Benchmark for C10H8CdCl2N2 (C2/c)

Volume. Calculations give 11.33 Å³/atom with r2SCAN+rVV10. Measurements give 11.91 Å³/atom (293 K, diffraction).